Computed values

Within r2SCAN+rVV10, SrRuH8 (P21/m) is found to have a density ρ of 3.69 g/cm^3, a formation energy ΔE<sub>cp</sub> relative to the most competing phases of 7 meV per atom and a cohesive energy of 3.04 eV per atom. MgPH (C2) was studied in r2SCAN+rVV10, where its largest Brillouin scattering figure of merit n⁷p²/ρv equals 301 10⁻⁹ m² s/kg, its orientation-averaged dn/dp equals 7.27 10⁻³ per GPa, its largest stress-optical coefficient equals 25.26 per TPa and its highest AO figure of merit for longitudinal acoustic waves equals 3.54 10⁻¹⁵ s³/kg. Within r2SCAN+rVV10, averaged at 300 K, Cd(OH)Cl (P6<sub>3</sub>mc) is found to have an average hole effective mass of 2.16 m₀. wurtzite ZnTe (P63mc) was studied in DFT-LDA, where its computed bandgap energy equals 1.31 eV. In the lab, ZnTe (P63mc) shows a band gap of 2.3 eV (nanostructure, micro-photoluminescence of single nanowires at room temperature). Within r2SCAN+rVV10, Li<sub>2</sub>AgP (C2/c) is found to have a density ρ of 3.59 g/cm^3 and a cohesive energy of 2.98 eV per atom. CsHgSiTe3 (C2/m) was studied in r2SCAN+rVV10, where its net spin moment equals 0.00 μB per atom. BaCaPt (Pnma) (compare: mixture) was studied in DFT-LDA, where its V<sub>0</sub> (LDA) equals 28.02 Å3/atom and its formation energy in the local density approximation equals -0.705 eV per atom. KAgPb<sub>3</sub> (I4mm) was studied in DFT-LDA, where its computed bandgap energy equals 0.00 eV. Within r2SCAN+rVV10, NaAg<sub>3</sub>Br<sub>4</sub> (Pm-3m) is found to have a formation energy of -0.77 eV per atom. Within HSE06 hybrid DFT, Cu<sub>2</sub>ZnBr<sub>4</sub> (P-42m) is found to have a computed bandgap energy of 2.79 eV. Within HSE06 hybrid DFT, Ba3SiO (Pnma) is found to have a formation energy of -1.27 eV per atom. Within r2SCAN+D4, MoP<sub>2</sub>Se<sub>2</sub> (P3m1) is found to have a density ρ of 4.97 g/cm^3 and a formation energy ΔE<sub>cp</sub> relative to the most competing phases of 35 meV per atom.